Relaxed structures from a DFT study of Bi on Pb's site in PbZrO3 (Pbam)

They can include metastable forms and reference structures, such as a clean host or a free molecule. Learned potentials proposed many of the starting structures, and made any amorphous part.

A periodic cell (BiO96Pb31Zr32, charge -4, atomic moments summing to 0.8 μB), relaxed in r2SCAN:
160
Lattice="0 11.8259 -8.2202 0 -11.8259 -8.2202 -11.8314 0 -8.2202" pbc="T T T"
O -10.505 -1.765 -20.55
Bi -9.888 2.069 -20.55
O -10.986 4.764 -20.549
O -11.801 -5.87 -18.652
O -5.781 0.132 -18.72
Zr -10.418 -7.364 -18.503
Zr -10.282 -1.441 -18.486
Zr -7.504 1.471 -18.487
Zr -10.36 4.364 -18.502
O -9.125 -3.155 -18.393
O -8.651 -0.228 -18.396
O -6.197 -2.728 -18.348
O -11.692 6.07 -18.35
O -11.708 -8.938 -18.197
O -5.86 2.929 -18.17
O -11.829 2.993 -18.001
O -8.721 3.02 -17.776
Pb -10.624 -10.265 -16.487
O -10.045 -6.949 -16.482
Pb -7.209 -1.468 -16.492
O -1.238 1.094 -16.475
Pb -4.741 1.525 -16.5
Pb -10.18 7.36 -16.457
O -10.645 10.599 -16.459
O -7.704 -4.681 -16.446
Pb -10.179 -4.466 -16.422
O -10.646 -1.227 -16.42
O -4.723 -1.236 -16.439
O -7.087 1.062 -16.406
Pb -10.624 1.561 -16.394
O -10.045 4.877 -16.397
O -7.704 7.146 -16.432
Pb -7.618 4.362 -16.32
O -8.72 -8.807 -15.102
O -11.829 -8.833 -14.88
O -11.704 2.885 -14.68
O -5.794 2.876 -14.678
O -2.846 3.04 -14.702
O -9.118 -3.171 -14.582
O -8.738 3.03 -14.617
O -11.693 -5.758 -14.529
O -3.21 -3.145 -14.543
O -6.157 -2.779 -14.534
O -9.126 8.671 -14.486
Zr -7.502 -10.357 -14.394
Zr -10.36 -7.463 -14.377
Zr -4.519 -7.367 -14.39
Zr -7.357 -4.429 -14.364
Zr -10.299 -1.523 -14.369
Zr -4.391 -1.461 -14.392
Zr -7.451 1.437 -14.365
Zr -1.495 1.473 -14.359
Zr -4.48 4.431 -14.377
Zr -10.417 4.462 -14.376
Zr -7.351 7.375 -14.405
Zr -10.282 10.385 -14.393
O -5.821 -5.797 -14.346
O -2.964 -0.002 -14.262
O -8.838 -0.068 -14.246
O -0.068 -0.071 -14.193
O -11.801 5.955 -14.226
O -5.823 6.013 -14.21
O -8.805 -6.044 -13.96
O -2.917 -5.973 -14
O -5.87 0.036 -13.995
O -11.771 0.061 -14.013
O -2.865 5.838 -14.013
O -8.793 5.858 -13.991
Pb -4.739 -10.438 -12.329
O -7.041 -10.101 -12.331
O -4.3 -7.76 -12.33
Pb -7.657 -7.418 -12.33
Pb -1.834 -7.342 -12.33
Pb -10.264 -4.753 -12.33
Pb -4.146 -4.365 -12.33
O -7.454 -4.111 -12.329
O -1.645 -4.079 -12.33
O -10.551 -1.799 -12.33
O -4.59 -1.827 -12.33
Pb -7.063 -1.57 -12.329
Pb -1.095 -1.361 -12.33
Pb -10.68 1.397 -12.33
Pb -4.702 1.436 -12.329
O -7.238 1.828 -12.33
O -1.513 1.789 -12.329
O -10.202 4.092 -12.329
O -4.386 4.08 -12.33
Pb -7.716 4.449 -12.33
Pb -1.667 4.449 -12.33
Pb -4.091 7.354 -12.331
Pb -10.025 7.501 -12.33
O -7.521 7.784 -12.329
O -4.661 10.059 -12.329
Pb -7.078 10.206 -12.326
O -8.804 -6.044 -10.699
O -2.917 -5.974 -10.659
O -5.87 0.036 -10.664
O -8.793 5.857 -10.667
O -11.77 0.063 -10.644
O -2.864 5.837 -10.646
O -0.069 -0.072 -10.465
O -8.837 -0.07 -10.413
O -2.964 -0.002 -10.396
O -5.822 6.013 -10.449
Zr -1.554 -10.377 -10.283
Zr -4.519 -7.367 -10.269
O -5.82 -5.796 -10.312
Zr -7.358 -4.429 -10.295
Zr -1.434 -4.431 -10.293
Zr -10.3 -1.523 -10.29
Zr -4.391 -1.461 -10.268
Zr -7.452 1.436 -10.295
Zr -1.495 1.473 -10.3
Zr -4.48 4.431 -10.283
Zr -7.351 7.374 -10.254
Zr -4.382 10.348 -10.268
Zr -1.413 7.374 -10.233
O -3.211 8.659 -10.156
O -9.118 -3.171 -10.077
O -3.21 -3.145 -10.117
O -6.158 -2.777 -10.125
O -0.179 -2.844 -10.067
O -0.263 9.077 -10.081
O -2.862 -8.811 -9.992
O -5.795 2.876 -9.982
O -8.741 3.027 -10.041
O -2.846 3.039 -9.956
Pb -1.2 -1.449 -8.3
O -7.086 1.061 -8.253
Pb -7.619 4.361 -8.339
Pb -1.719 -7.493 -8.203
O -4.165 -6.985 -8.218
O -1.843 -4.695 -8.247
Pb -4.216 -4.438 -8.247
Pb -7.209 -1.47 -8.168
O -4.723 -1.236 -8.22
O -1.237 1.094 -8.184
Pb -4.741 1.524 -8.161
Pb -1.72 4.333 -8.237
O -4.164 4.841 -8.222
O -1.843 7.13 -8.192
Pb -4.216 7.389 -8.193
Pb -1.199 10.377 -8.14
O -5.858 2.929 -6.491
O -0.263 -2.749 -6.357
O -2.86 3.016 -6.445
O -0.18 8.983 -6.372
O -3.212 -3.167 -6.282
O -6.196 -2.728 -6.311
O -8.651 -0.228 -6.263
Zr -1.413 -4.452 -6.207
Zr -4.383 -1.478 -6.171
Zr -1.553 1.448 -6.156
Zr -1.433 7.395 -6.146
O -2.881 -0.094 -5.999
O -5.779 0.133 -5.94
O -1.48 -4.195 -4.11
Pb -1.149 -1.549 -4.112
O -1.311 1.838 -4.109
O -2.883 -0.093 -2.222

A periodic cell (BiO96Pb31Zr32, atomic moments summing to 0.8 μB), relaxed in r2SCAN:
160
Lattice="0 11.8259 -8.2202 0 -11.8259 -8.2202 -11.8314 0 -8.2202" pbc="T T T"
O -11.694 0.143 -22.123
O -10.466 -1.854 -20.55
Bi -10.7 1.457 -20.553
O -10.142 4.043 -20.55
O -11.692 0.145 -18.976
O -5.852 0.029 -18.871
O -11.793 5.938 -18.666
O -11.791 -5.876 -18.643
Zr -10.396 -7.378 -18.496
Zr -10.268 -1.477 -18.501
O -8.754 -0.109 -18.527
Zr -7.436 1.453 -18.504
Zr -10.4 4.451 -18.503
O -9.091 -3.127 -18.252
O -6.134 -2.793 -18.289
O -11.642 -8.995 -18.235
O -5.734 2.844 -18.229
O -11.696 2.873 -18.229
O -8.708 3.049 -18.24
Pb -7.138 -1.502 -16.454
O -10.68 -1.151 -16.454
O -4.735 -1.175 -16.453
Pb -10.618 1.531 -16.453
Pb -7.655 4.362 -16.45
Pb -10.074 7.422 -16.457
Pb -10.617 -10.296 -16.428
Pb -7.655 -7.464 -16.431
O -10.041 -7.045 -16.435
O -7.688 -4.772 -16.441
Pb -10.073 -4.403 -16.422
O -7.067 1.136 -16.44
O -1.15 1.089 -16.44
Pb -4.691 1.526 -16.444
O -10.04 4.783 -16.445
O -7.688 7.054 -16.439
O -10.681 10.676 -16.426
O -2.791 3.065 -14.719
O -11.688 -8.96 -14.643
O -8.703 -8.773 -14.639
O -9.069 -3.11 -14.629
O -3.168 -3.132 -14.617
O -6.102 -2.817 -14.601
O -0.248 -2.728 -14.553
O -11.64 2.83 -14.645
O -5.719 2.829 -14.628
O -8.674 3.088 -14.637
O -9.088 8.7 -14.629
Zr -7.435 -10.373 -14.376
Zr -10.399 -7.374 -14.378
Zr -4.482 -7.377 -14.383
Zr -7.323 -4.443 -14.382
Zr -10.288 -1.465 -14.39
Zr -4.371 -1.475 -14.394
O -2.865 -0.09 -14.354
Zr -7.433 1.46 -14.382
Zr -1.553 1.479 -14.361
Zr -10.396 4.448 -14.384
Zr -4.482 4.448 -14.392
Zr -7.33 7.372 -14.383
Zr -10.268 10.348 -14.379
O -8.754 11.718 -14.356
O -8.847 -0.016 -14.26
O -11.796 -5.891 -14.214
O -5.886 -5.895 -14.225
O -11.791 5.949 -14.238
O -5.888 5.927 -14.234
O -8.847 -5.93 -14.01
O -2.918 -5.923 -14.001
O -11.797 0.014 -13.997
O -5.877 0.01 -14.025
O -8.846 5.895 -14.001
O -2.912 5.869 -13.996
Pb -4.736 -10.371 -12.331
O -7.195 -9.995 -12.33
O -4.261 -7.744 -12.33
Pb -7.703 -7.369 -12.331
Pb -1.79 -7.377 -12.331
Pb -10.016 -4.422 -12.328
Pb -4.106 -4.437 -12.329
O -7.548 -4.071 -12.33
O -1.624 -4.056 -12.33
O -10.468 -1.829 -12.33
O -4.546 -1.816 -12.33
Pb -1.153 -1.566 -12.33
Pb -7.042 -1.466 -12.33
Pb -10.652 1.454 -12.33
Pb -4.704 1.494 -12.331
O -7.246 1.824 -12.33
O -1.794 1.766 -12.33
O -10.195 4.075 -12.33
O -4.255 4.05 -12.33
Pb -7.705 4.435 -12.33
Pb -1.789 4.459 -12.332
Pb -10.023 7.369 -12.33
Pb -4.094 7.397 -12.329
O -7.551 7.757 -12.33
O -4.58 9.978 -12.33
Pb -7.06 10.328 -12.329
O -2.917 -5.925 -10.659
O -11.797 0.015 -10.662
O -8.846 5.894 -10.659
O -2.91 5.868 -10.663
O -8.845 -5.932 -10.649
O -5.877 0.01 -10.635
O -5.884 -5.893 -10.435
O -8.848 -0.016 -10.399
O -5.888 5.929 -10.427
Zr -1.518 -10.366 -10.274
Zr -4.483 -7.377 -10.277
Zr -7.324 -4.443 -10.278
Zr -1.416 -4.44 -10.271
Zr -10.289 -1.465 -10.269
Zr -4.37 -1.475 -10.267
O -2.864 -0.092 -10.306
Zr -7.433 1.46 -10.279
Zr -1.553 1.48 -10.299
Zr -4.482 4.448 -10.268
Zr -7.331 7.372 -10.277
Zr -1.407 7.383 -10.28
Zr -4.367 10.354 -10.279
O -6.104 -2.816 -10.059
O -0.25 -2.727 -10.107
O -3.165 8.693 -10.059
O -0.192 9.022 -10.073
O -2.768 -8.75 -10.012
O -9.072 -3.112 -10.033
O -3.17 -3.134 -10.044
O -5.722 2.831 -10.032
O -8.677 3.086 -10.023
O -2.796 3.061 -9.938
Pb -1.731 -7.448 -8.227
O -4.131 -7.014 -8.225
O -1.759 -4.745 -8.219
Pb -4.175 -4.384 -8.223
Pb -7.138 -1.502 -8.205
Pb -1.247 -1.505 -8.206
O -4.735 -1.175 -8.208
O -7.066 1.137 -8.22
O -1.15 1.088 -8.219
Pb -4.689 1.527 -8.218
Pb -1.73 4.377 -8.215
O -4.132 4.812 -8.215
O -1.759 7.082 -8.221
Pb -4.175 7.441 -8.215
Pb -1.248 10.32 -8.233
O -3.162 -3.131 -6.382
O -6.131 -2.794 -6.371
O -0.189 -2.806 -6.367
O -5.73 2.841 -6.43
O -2.764 3.078 -6.427
Zr -1.407 -4.443 -6.16
Zr -4.367 -1.472 -6.161
Zr -1.518 1.46 -6.166
Zr -1.416 7.385 -6.169
O -2.91 -0.036 -6.022
O -5.852 0.028 -5.789
O -1.631 -4.082 -4.11
Pb -1.141 -1.472 -4.109
O -1.312 1.833 -4.11
O -2.91 -0.037 -2.197

A periodic cell (BiO48Pb15Zr16, charge +1), relaxed in r2SCAN with forces of up to 0.14 eV/Å left:
80
Lattice="-5.9157 0 8.2202 5.9157 0 8.2202 0 11.8259 0" pbc="T T T"
O 0.176 2.811 1.819
O -0.244 9.061 1.842
Zr 1.41 4.443 2.049
Zr -1.438 7.378 2.038
O -0.001 5.927 2.204
O 0.058 0.09 2.541
O -1.247 1.877 4.104
O 1.606 3.998 4.092
Pb -1.817 4.511 4.104
Pb 1.776 7.387 4.078
O -1.656 7.732 4.098
O 1.325 9.965 4.099
Pb -1.189 10.286 4.081
Bi 0.932 1.495 4.193
O 0.019 0.054 5.667
O -2.973 5.912 5.784
O 2.929 5.904 5.757
O 2.893 0.047 5.977
O -0.029 5.892 5.995
O -2.953 11.806 6.009
Zr 4.363 1.47 6.144
Zr 1.424 4.454 6.146
Zr 1.528 10.345 6.144
Zr -1.603 1.47 6.205
Zr -1.437 7.378 6.157
Zr -4.407 10.357 6.155
O 0.253 2.724 6.258
O -2.784 3.091 6.385
O 3.152 3.104 6.401
O -3.175 8.719 6.385
O 2.759 8.743 6.404
O -0.23 9.044 6.371
O 4.73 1.113 8.217
O -1.168 1.155 8.196
Pb -4.715 1.538 8.223
Pb 1.224 1.524 8.213
Pb -1.773 4.415 8.232
Pb 4.155 4.383 8.207
O 1.75 4.747 8.2
O -4.141 4.776 8.212
O -1.803 7.051 8.21
O 4.118 7.055 8.206
Pb -4.188 7.444 8.199
Pb 1.734 7.44 8.229
Pb -1.237 10.275 8.24
Pb 4.678 10.268 8.185
O -4.771 10.69 8.221
O 1.151 10.71 8.196
O 0.184 2.805 10.042
O -2.776 3.1 10.013
O 3.121 3.07 10.029
O -3.169 8.736 10.024
O 2.742 8.722 10.022
O -0.201 9.002 10.015
Zr 4.351 1.469 10.228
Zr -1.554 1.474 10.272
Zr 1.402 4.446 10.27
Zr -1.442 7.378 10.276
Zr -4.384 10.37 10.277
Zr 1.521 10.36 10.263
O -0.032 5.901 10.393
O -2.953 11.82 10.403
O 2.98 11.8 10.416
O -0.004 0.002 10.634
O 2.946 5.91 10.622
O -2.975 5.903 10.652
Pb 1.123 1.479 12.299
O -1.33 1.836 12.318
O 1.603 4.084 12.321
Pb -1.808 4.435 12.311
Pb 1.782 7.402 12.331
O -1.652 7.754 12.317
O 1.316 9.989 12.316
Pb -1.178 10.375 12.31
O -0.022 11.818 13.998
O -0.028 5.906 14.235
Zr 1.396 4.448 14.369
Zr -1.442 7.377 14.362
O 0.173 2.817 14.633
O -0.201 8.994 14.611

A periodic cell (BiO96Pb31Zr32, charge -1), relaxed in r2SCAN:
160
Lattice="0 11.8259 -8.2202 0 -11.8259 -8.2202 -11.8314 0 -8.2202" pbc="T T T"
O -11.764 0.053 -22.195
Bi -10.504 1.626 -20.844
O -10.512 -1.789 -20.559
O -10.12 3.972 -20.544
O -5.909 0.004 -18.84
O -8.944 0.066 -18.683
O -11.799 5.925 -18.685
Zr -10.407 -7.385 -18.495
Zr -10.28 -1.457 -18.515
Zr -7.452 1.444 -18.485
Zr -10.399 4.436 -18.492
O -9.035 -3.076 -18.256
O -6.087 -2.853 -18.24
O -5.757 2.846 -18.189
O -8.708 3.072 -18.215
O -11.764 2.949 -18.042
Pb -10.598 -10.357 -16.535
Pb -7.603 -7.486 -16.463
Pb -10.09 -4.319 -16.483
Pb -10.104 7.397 -16.474
O -10.124 -7.048 -16.439
O -7.695 -4.757 -16.439
Pb -7.131 -1.536 -16.432
O -10.612 -1.214 -16.438
O -4.755 -1.179 -16.444
O -7.106 1.108 -16.442
Pb -4.725 1.5 -16.445
Pb -10.632 1.551 -16.394
Pb -7.642 4.341 -16.438
O -10.045 4.809 -16.438
O -7.699 7.062 -16.437
O -10.694 10.691 -16.435
O -8.646 -8.666 -14.741
O -5.751 2.847 -14.664
O -8.707 3.06 -14.681
O -2.771 3.079 -14.713
O -9.078 -3.115 -14.622
O -3.177 -3.133 -14.615
O -6.119 -2.819 -14.594
O -0.239 -2.781 -14.608
O -11.668 2.849 -14.635
O -9.165 8.613 -14.575
O -11.591 -9.058 -14.364
Zr -4.515 -7.396 -14.387
Zr -10.369 -7.325 -14.413
Zr -7.348 -4.444 -14.386
Zr -10.295 -1.464 -14.394
Zr -4.377 -1.47 -14.396
O -2.894 -0.075 -14.366
Zr -1.547 1.459 -14.375
Zr -10.392 4.44 -14.377
Zr -4.485 4.432 -14.394
Zr -7.34 7.358 -14.396
Zr -10.294 10.328 -14.402
Zr -7.577 -10.372 -14.315
O -8.847 -0.029 -14.257
Zr -7.429 1.448 -14.345
O -5.923 -5.904 -14.208
O -5.872 5.939 -14.233
O -11.774 5.956 -14.216
O -8.889 -5.917 -13.96
O -2.952 -5.925 -13.992
O -11.803 0.019 -14.015
O -5.896 -0.002 -14.043
O -8.826 5.863 -13.977
O -2.923 5.859 -13.957
Pb -4.783 -10.369 -12.371
Pb -4.115 -4.435 -12.353
Pb -1.152 -1.495 -12.381
O -1.936 1.724 -12.351
Pb -1.789 4.468 -12.372
Pb -10.027 7.385 -12.368
Pb -4.112 7.385 -12.359
Pb -7.074 10.293 -12.421
O -7.16 -9.972 -12.311
O -4.308 -7.743 -12.323
Pb -1.824 -7.384 -12.307
Pb -7.665 -7.327 -12.291
Pb -10.039 -4.409 -12.314
O -7.571 -4.084 -12.331
O -1.636 -4.067 -12.336
O -10.482 -1.813 -12.319
O -4.548 -1.778 -12.333
Pb -7.024 -1.473 -12.339
Pb -10.671 1.468 -12.298
O -7.358 1.811 -12.315
O -10.18 4.05 -12.332
O -4.257 3.994 -12.337
Pb -7.707 4.426 -12.312
O -7.555 7.739 -12.329
O -4.592 9.982 -12.323
Pb -4.536 1.48 -12.237
O -8.887 -5.922 -10.664
O -2.99 -5.896 -10.663
O -8.88 5.902 -10.652
O -2.927 5.864 -10.672
O -5.968 -0.043 -10.595
O -0.058 -5.99 -10.457
O -5.899 5.898 -10.455
O -5.962 -5.952 -10.439
O -0.207 -0.225 -10.419
Zr -1.434 1.494 -10.378
Zr -1.549 -10.377 -10.288
Zr -4.515 -7.382 -10.281
Zr -1.41 -4.451 -10.285
Zr -7.328 -4.417 -10.272
Zr -10.314 -1.48 -10.284
Zr -4.382 -1.448 -10.257
O -8.941 0.042 -10.321
O -3.028 0.073 -10.317
Zr -7.444 1.454 -10.281
Zr -4.468 4.424 -10.267
Zr -7.321 7.362 -10.277
Zr -1.422 7.364 -10.285
Zr -4.395 10.345 -10.282
O -6.025 -2.893 -10.122
O -0.085 -2.946 -10.051
O -11.605 2.774 -10.072
O -2.762 -8.717 -10.042
O -9.064 -3.097 -10.042
O -3.082 -3.047 -10.017
O -5.726 2.8 -10.035
O -8.685 3.09 -9.986
O -2.793 3.055 -9.95
O -3.15 8.711 -10.034
O -0.185 8.99 -10.033
Pb -1.212 -1.379 -8.424
Pb -1.761 -7.442 -8.257
Pb -4.167 -4.365 -8.272
Pb -1.254 10.29 -8.259
O -1.147 -10.637 -8.216
O -4.12 -7.011 -8.224
O -1.789 -4.804 -8.217
Pb -7.206 -1.403 -8.169
O -4.744 -1.197 -8.192
O -7.123 1.142 -8.184
O -1.206 1.128 -8.195
Pb -4.726 1.522 -8.175
Pb -1.717 4.286 -8.243
O -4.189 4.783 -8.216
O -1.766 7.077 -8.225
Pb -4.174 7.432 -8.229
O -3.215 -3.173 -6.361
O -5.787 2.842 -6.389
O -2.815 3.05 -6.411
O -6.196 -2.759 -6.311
O -0.198 -2.818 -6.298
O -8.586 -0.368 -6.278
Zr -1.415 -4.427 -6.18
Zr -4.381 -1.475 -6.164
Zr -1.544 1.446 -6.165
Zr -1.426 7.359 -6.175
O -0.007 -5.926 -5.977
O -2.918 -0.063 -5.983
O -5.868 0.042 -5.78
Pb -1.152 -1.509 -4.189
O -1.647 -4.081 -4.109
O -1.323 1.823 -4.104
O -0.008 -0.005 -2.4
O -2.95 -0.023 -2.145

A periodic cell (BiO48Pb15Zr16, charge -1), relaxed in r2SCAN with forces of up to 0.23 eV/Å left:
80
Lattice="-5.9157 0 8.2202 5.9157 0 8.2202 0 11.8259 0" pbc="T T T"
O -0.263 9.066 1.77
O 0.029 2.951 1.873
Zr -1.414 7.381 2.049
Zr -1.477 1.497 2.095
Zr 1.415 4.393 2.081
O 0.134 6.05 2.206
Zr 1.46 10.301 2.192
O -0.044 0.016 2.555
Bi 1.733 0.859 4.117
O -1.887 1.822 4.128
O 1.68 4.279 4.133
Pb -1.774 4.479 4.142
Pb 1.713 7.228 4.12
O -1.613 7.74 4.125
O 0.913 9.551 4.125
Pb -1.289 10.275 4.117
O -0.062 0.001 5.702
O -2.901 5.874 5.799
O 3.063 5.85 5.881
O 0.099 6.021 6.045
O -3.121 0.134 6.124
Zr 1.464 10.308 6.059
Zr -1.453 1.501 6.173
Zr 4.456 1.485 6.228
Zr 1.413 4.404 6.187
Zr -1.423 7.387 6.201
Zr -4.412 10.346 6.213
O 2.789 8.786 6.321
O 2.748 0.203 6.377
O 0.063 2.924 6.401
O -3.152 8.748 6.375
O -2.841 3.057 6.525
O 3.091 3.072 6.512
O -0.237 9.041 6.491
O -1.199 1.136 8.206
Pb 1.474 1.324 8.154
Pb 4.134 4.367 8.243
O -4.188 4.846 8.228
O 1.741 4.853 8.247
O -1.795 7.102 8.241
O 4.123 7.106 8.234
Pb 1.73 7.426 8.212
Pb 4.672 10.329 8.169
O 1.143 10.681 8.188
O 4.749 1.154 8.264
Pb -1.777 4.356 8.262
Pb -4.18 7.424 8.272
Pb -1.23 10.308 8.303
O -4.766 10.685 8.285
Pb -4.446 1.34 8.352
O -2.869 3.039 9.934
O 3.046 3.031 9.912
O -0.165 8.985 10.015
O -3.172 0.194 10.119
O 2.734 8.713 10.115
O 0.03 2.934 10.23
O -3.149 8.759 10.156
O 2.866 0.064 10.288
Zr -1.456 1.485 10.255
Zr 1.428 4.415 10.286
Zr -1.398 7.365 10.317
Zr 1.509 10.357 10.269
O 0.129 6.003 10.472
O -2.829 5.826 10.593
O -0.138 11.726 10.562
O 3.046 5.854 10.671
O -1.82 1.463 12.344
O 1.78 4.019 12.343
Pb 1.804 7.402 12.314
O -1.544 7.703 12.346
O 1.313 10.075 12.346
Pb -1.162 10.442 12.341
Pb -1.827 4.482 12.376
Pb 1.611 1.527 12.464
O -0.156 11.712 14.115
O 0.076 5.959 14.217
O 0.113 2.859 14.386
Zr 1.432 4.438 14.417
Zr -1.405 7.377 14.377
O -0.15 8.978 14.674

A periodic cell (BiO48Pb15Zr16, charge -3), relaxed in r2SCAN with forces of up to 0.12 eV/Å left:
80
Lattice="-5.9157 0 8.2202 5.9157 0 8.2202 0 11.8259 0" pbc="T T T"
O -0.021 3.01 1.162
O -0.006 8.81 1.829
Zr 1.421 4.36 1.99
Zr -1.388 7.397 2.075
O -0.148 11.624 2.156
O -0.13 5.723 2.381
O -1.563 1.26 4.102
Bi 0.839 2.121 4.099
O 1.93 4.17 4.096
Pb -1.463 4.47 4.089
Pb 1.824 7.295 4.104
O -1.707 7.697 4.1
O 1.336 10.041 4.099
Pb -1.227 10.658 4.108
O -0.112 5.739 5.813
O 2.884 5.932 5.891
O -3.114 6.075 5.933
O -0.133 11.634 6.04
O 3.074 11.699 5.997
Zr 4.338 1.434 6.117
Zr -1.386 7.393 6.129
Zr 1.571 10.344 6.119
O -2.927 0.047 6.238
Zr -1.431 1.544 6.219
Zr 1.422 4.364 6.205
Zr -4.324 10.397 6.177
O -2.793 3.077 6.375
O 2.833 8.732 6.372
O -3 8.832 6.401
O -0.022 8.828 6.367
O 3.082 3.017 6.507
O -0.029 3.022 7.031
Pb -4.676 1.555 8.032
Pb -1.191 10.42 8.02
O 4.704 1.029 8.135
Pb 4.298 4.398 8.14
O -4.238 4.826 8.208
O 1.682 4.824 8.208
O -1.678 7.104 8.192
O 4.241 7.105 8.228
Pb -4.087 7.44 8.183
O -4.705 10.566 8.208
O 1.217 10.576 8.209
O -1.197 1.031 8.283
Pb -1.624 4.403 8.278
Pb 1.827 7.448 8.268
Pb 1.239 1.553 8.373
Pb 4.719 10.414 8.401
O -2.828 3.028 9.913
O -3.068 8.745 10.039
O 2.942 8.861 10.004
O 0.191 2.807 10.068
O 3.146 3.105 10.056
O 2.96 0.078 10.188
Zr 4.481 1.542 10.2
Zr -1.406 7.429 10.242
O -0.043 8.922 10.203
Zr 1.586 10.4 10.247
Zr -1.581 1.429 10.299
Zr 1.464 4.499 10.277
Zr -4.347 10.345 10.3
O -0.141 5.798 10.376
O -2.865 11.719 10.398
O -3.051 5.945 10.519
O 2.777 6.106 10.477
O 0.04 0.015 10.669
Pb 1.168 1.567 12.304
O -1.32 1.878 12.318
O 1.462 4.167 12.317
Pb -1.65 4.596 12.314
Pb 1.832 7.436 12.337
O -1.676 7.594 12.318
O 1.525 10.084 12.32
Pb -1.051 10.322 12.347
O 0.053 0.022 13.969
O -0.121 5.817 14.254
Zr 1.464 4.495 14.357
Zr -1.412 7.423 14.402
O -0.073 8.947 14.414
O 0.174 2.817 14.576

A periodic cell (BiO48Pb15Zr16, charge -3), relaxed in r2SCAN with forces of up to 0.13 eV/Å left:
80
Lattice="-5.9157 0 8.2202 5.9157 0 8.2202 0 11.8259 0" pbc="T T T"
O 0.109 6.076 1.759
O -0.17 8.957 1.875
O 0.111 2.912 1.976
Zr -1.447 7.425 2.012
Zr -1.468 1.521 2.076
Zr 1.452 4.498 2.092
O -0.037 11.716 2.182
O -1.557 1.411 4.131
Bi 1.838 2.038 4.144
Pb -1.662 4.655 4.099
O 0.759 5.032 4.074
O -1.55 7.245 4.086
Pb 1.658 7.303 4.138
O 1.334 10.159 4.116
Pb -1.099 10.684 4.124
O 3.017 5.768 5.703
Zr 1.356 4.403 6.013
O -2.777 5.685 5.973
O -0.041 11.748 6.045
O 2.953 2.843 6.136
O -3.179 8.652 6.077
O 3.196 11.606 6.117
Zr -1.435 1.516 6.178
Zr -1.434 7.418 6.209
Zr -4.358 10.372 6.221
Zr 1.575 10.366 6.155
O -2.876 11.736 6.225
O 2.672 8.605 6.275
O -0.162 8.971 6.322
O 0.161 6.123 6.4
O -3 2.861 6.517
O -0.198 3.156 6.544
Pb -4.456 1.675 8.121
Pb -1.717 4.397 8.12
O 1.798 4.717 8.14
Pb 1.529 7.303 8.071
Pb -1.237 10.499 8.128
O 4.66 1.178 8.226
O -4.232 4.825 8.228
O 4.051 7.063 8.174
O -1.852 7.234 8.236
O -4.647 10.439 8.229
O 1.26 10.546 8.222
O -1.204 1.111 8.265
Pb -4.347 7.369 8.327
Pb 4.123 4.573 8.377
Pb 4.71 10.521 8.441
Pb 1.203 1.477 8.514
O -2.935 2.938 9.628
O 2.911 2.847 10.038
O -0.015 2.991 9.968
O -0.236 9.082 10.137
O -3.259 8.591 10.184
O -2.69 11.568 10.213
O 3.092 11.67 10.249
Zr 1.384 4.458 10.265
O 0.11 6.053 10.26
Zr -1.438 7.44 10.265
O 2.745 8.651 10.298
Zr -4.316 10.357 10.31
Zr 1.532 10.355 10.255
O 0.251 0.229 10.45
Zr -1.621 1.488 10.362
O 3.178 5.627 10.382
O -2.86 5.796 10.689
O 1.489 4.163 12.311
Pb -1.72 4.402 12.341
O -1.548 7.747 12.322
O 1.293 10.043 12.327
Pb 1.287 1.496 12.354
O -1 1.771 12.351
Pb 1.766 7.624 12.353
Pb -1.148 10.231 12.472
O 0.144 0.047 14.11
O 0.074 6.032 14.334
Zr -1.451 1.423 14.421
Zr 1.406 4.488 14.384
Zr -1.46 7.403 14.368
O -0.252 9.047 14.465
O 0.115 2.903 14.689

A periodic cell (BiO48Pb15Zr16, charge -2, atomic moments summing to 0.7 μB), relaxed in r2SCAN:
80
Lattice="-5.9157 0 8.2202 5.9157 0 8.2202 0 11.8259 0" pbc="T T T"
O -0.054 3.057 1.566
Zr 1.409 4.449 1.998
Zr -1.431 7.387 2.033
O -0.248 9.035 2.025
Zr -1.474 1.508 2.162
O 0.034 5.972 2.232
O 0.046 0.023 2.363
Bi 1.175 1.656 4.008
Pb -1.157 10.219 4.041
O -2.189 1.558 4.094
O 1.616 3.995 4.109
Pb -1.867 4.507 4.119
Pb 1.745 7.436 4.096
O -1.709 7.749 4.104
O 1.378 10.066 4.104
O -2.935 5.858 5.743
O 2.985 5.857 5.747
O 0.002 5.937 5.95
Zr -1.461 1.504 6.006
Zr 4.31 1.449 6.124
Zr 1.527 10.373 6.144
O -0.071 11.733 6.086
Zr 1.415 4.473 6.201
Zr -1.435 7.391 6.164
O -0.186 8.96 6.211
Zr -4.404 10.394 6.179
O 3.168 11.586 6.233
O 2.682 8.642 6.335
O -2.862 11.725 6.302
O -3.195 8.702 6.359
O -2.886 3.029 6.456
O 3.035 3.017 6.497
O -0.003 3.004 6.57
Pb -4.761 1.504 8.038
Pb -1.342 10.603 8.013
O 4.693 1.12 8.226
O -1.264 1.215 8.215
Pb -1.704 4.242 8.16
Pb 4.209 4.258 8.246
O -4.211 4.881 8.202
O 1.673 4.861 8.222
O -1.795 7.124 8.215
O 4.131 7.173 8.216
Pb -4.197 7.49 8.201
Pb 1.688 7.582 8.211
O 1.246 10.371 8.207
O -4.787 10.502 8.232
Pb 1.118 1.567 8.327
Pb 4.528 10.535 8.253
O 3.016 3.015 9.935
O -2.837 3.085 9.934
O 0.053 2.938 9.979
O -3.254 8.634 10.087
O 2.686 8.655 10.138
Zr -1.455 7.407 10.249
Zr 1.519 10.413 10.242
O -2.754 11.58 10.172
O 3.123 11.667 10.173
Zr -1.636 1.445 10.302
Zr 1.388 4.471 10.252
O -0.223 9.027 10.297
Zr -4.385 10.373 10.257
O 0.135 0.157 10.415
O -0.002 5.968 10.489
O -2.946 5.869 10.693
O 2.992 5.852 10.69
Pb 1.223 1.502 12.309
O -1.317 1.758 12.325
O 1.597 4.049 12.324
Pb -1.815 4.514 12.299
Pb 1.778 7.484 12.27
O -1.736 7.786 12.324
Pb -1.146 10.168 12.295
O 1.387 10.193 12.33
O 0.152 0.185 14.219
O 0.005 5.977 14.188
Zr 1.388 4.476 14.384
Zr -1.452 7.406 14.391
O -0.247 9.061 14.384
O 0.034 2.952 14.691
